{"formula": "Zr3RuW2Si3", "sg": "Amm2", "case": "(010) surface, 6.1 Å film", "xc": "GGA-PBE", "E_vac − EF [eV]": 3.9}
{"formula": "(0001)-oriented dhcp Al surface", "sg": "No. 194", "case": "16.2 Å thin film", "xc": "GGA-PBE", "E_vac − EF [eV]": 3.9, "experimental value": "Al (phase not stated): work function 4.28 eV (polycrystal or average over low-index faces)"}
{"formula": "FeB", "sg": "Cmcm", "case": "(001) surface, 5.9 Å film", "xc": "GGA-PBE", "E_vac − EF [eV]": 5.0, "experimental value": "FeB (Pnma): work function 3.6 eV"}
{"formula": "W", "case": "slab model of the (001) surface, ~14 Å thick", "xc": "LDA", "E_vac − EF [eV]": 4.4}
{"formula": "TiC", "case": "(001) film, about 9 Å thick", "xc": "GGA-PBE", "E_vac − EF [eV]": 4.4}
{"formula": "LiPt", "case": "slab model of the (11-20) surface, about 8 Å thick, with gold in place of the outermost lithium", "xc": "GGA-PBE", "E_vac − EF [eV]": 5.1}
{"formula": "(10-10)-oriented BaTaS3 surface", "sg": "No. 194", "case": "6.0 Å thin film", "xc": "GGA-PBEsol", "E_vac − EF [eV]": 2.8}
{"formula": "(001)-oriented MoCrSi2 surface", "sg": "No. 4", "case": "4.7 Å thin film", "xc": "r²SCAN", "E_vac − EF [eV]": 4.1}
{"formula": "(11-20)-oriented 9R Li surface", "case": "6.1 Å thin film", "xc": "vdW-DF-cx", "E_vac − EF [eV]": 2.3, "experimental value": "Li (Im-3m): work function 2.9 eV"}
{"formula": "(110)-oriented ScTaMnCo surface", "sg": "No. 99", "case": "10.8 Å thin film", "xc": "r²SCAN", "remark": "doubtful", "E_vac − EF [eV]": 4.2}
{"formula": "orthorhombic MnP", "sg": "Pnma", "case": "(001) surface, 5.8 Å film", "xc": "GGA-PBE", "E_vac − EF [eV]": 5.0}
{"formula": "TiAg", "sg": "P4/nmm", "case": "(110) surface, 4.0 Å film", "xc": "WC", "E_vac − EF [eV]": 3.6}
{"formula": "Fe2Co3", "sg": "C2/m", "case": "(001) surface, 7.9 Å film", "xc": "GGA-PBEsol", "E_vac − EF [eV]": 4.4}
{"formula": "(001)-oriented FeSi-type RuSi surface", "sg": "No. 198", "case": "7.0 Å thin film", "xc": "PBE+D2", "E_vac − EF [eV]": 4.7}
{"formula": "Al2Cu", "sg": "C2/m", "case": "(100) surface, 20.1 Å film", "xc": "r²SCAN", "E_vac − EF [eV]": 4.3}
{"formula": "NiGe", "case": "slab model of the (100) surface, ~8 Å thick", "xc": "GGA-PBEsol", "E_vac − EF [eV]": 4.7}
{"formula": "(010)-oriented MoGeSi surface", "sg": "No. 43", "case": "11.0 Å thin film", "xc": "LDA", "E_vac − EF [eV]": 4.6}
{"formula": "Ta2BP", "case": "slab model of the (11-20) surface, about 8 Å thick, orientation given in the ordered crystal's axes, with aluminum in place of the outermost boron", "xc": "GGA-PBEsol", "E_vac − EF [eV]": 4.7}
{"formula": "(010)-oriented TaNbW2Mo2 surface", "sg": "No. 38", "case": "6.8 Å thin film", "xc": "GGA-PBEsol", "E_vac − EF [eV]": 4.8}
{"formula": "orthorhombic Cu2GeSe3", "sg": "Imm2", "case": "(100) surface, 10.1 Å film", "xc": "LDA", "E_vac − EF [eV]": 4.9}
{"formula": "CsMn2P2", "sg": "I4/mmm", "case": "(101) surface, 3.6 Å film", "xc": "GGA-PBEsol", "E_vac − EF [eV]": 3.9}
{"formula": "NiAl3", "sg": "C2/m", "case": "(010) surface, 8.3 Å film", "xc": "LDA", "E_vac − EF [eV]": 4.3}
{"formula": "TiNbO4", "case": "slab model of the (100) surface, approximately 10 Å in thickness, {110}-oriented with respect to the parent tetragonal axes", "xc": "GGA-PBEsol", "E_vac − EF [eV]": 5.1}
{"formula": "(110)-oriented tetragonal MoB surface", "case": "5.5 Å thin film", "xc": "GGA-PBEsol", "E_vac − EF [eV]": 4.8}